Benchmark for C6H5K2NaO7 (P-1)

Volume. Calculations give 10.76 Å³/atom with r2SCAN+rVV10. Experiment gives 11.25 Å³/atom (300 K, diffraction) and 11.25 Å³/atom (300 K, diffraction).